Task: estimate the DFT (r2SCAN) result for SrCr3O4 (strontium chromium oxide) [Pm-3n].
Answer: calculated density 5.36 g/cm3 and cohesive energy E_c 5.15 eV atom⁻¹

Q: What does DFT-PBE give for SmOBr (samarium oxybromide) [P4/nmm]?
A: The V/N is 24.2 Å³ per atom.
When it is measured, the volume is 20.50 Å³/atom (diffraction).

Task: estimate the r2SCAN+rVV10 result for In2HfBr6 (indium hafnium bromide) [Fm-3m].
Answer: calculated E_g 3.16 eV

Task: estimate the hybrid DFT (HSE06) result for tetragonal copper iodide.
Answer: calculated minimum direct band gap 2.86 eV
In the lab, CuI (γ, cubic, F-43m) shows a band gap of 3.12 eV (direct, at low temperature).

Q: What does DFT (r2SCAN) give for ScP2 (scandium phosphide) [C2/m]?
A: The V/N is 19.0 Å³ per atom.

Q: What does DFT (r2SCAN) give for BaPd(BO3)2 [R-3]?
A: The calculated E_g is 2.11 eV.

Task: estimate the DFT (r2SCAN) result for EuMgH4 [Cmc21].
Answer: V/N 11.7 Å³ per atom

Q: What does DFT (r2SCAN) give for La3Tl intermetallic [Pm-3m] (spin-paired calculation)?
A: The shear modulus is 15 GPa and the Young's modulus E is 39 GPa.

Q: What does DFT (r2SCAN) give for Mn2HfSn intermetallic [Fm-3m]?
A: The calculated density is 9.85 g/cm3, the energy above the lowest-energy combination of other phases is 80 meV/atom, the cohesive energy E_c is 4.16 eV atom⁻¹ and the DOS at the Fermi level is 0.72 per eV per atom.

Q: What does r2SCAN+U give for Mg2FeWO6 (magnesium iron tungsten oxide) [P1]?
A: The V/N is 10.6 Å³ per atom.

Q: What does DFT (r2SCAN) give for NaLi2AlF6 (sodium lithium aluminum fluoride) [R3]?
A: The calculated density is 2.96 g/cm3, the energy above the lowest-energy combination of other phases is 36 meV/atom and the cohesive energy E_c is 4.73 eV atom⁻¹.

Task: estimate the hybrid DFT (HSE06) result for Tl2HfSnSe4 (thallium hafnium tin selenide) [C2/c].
Answer: calculated minimum direct band gap 1.87 eV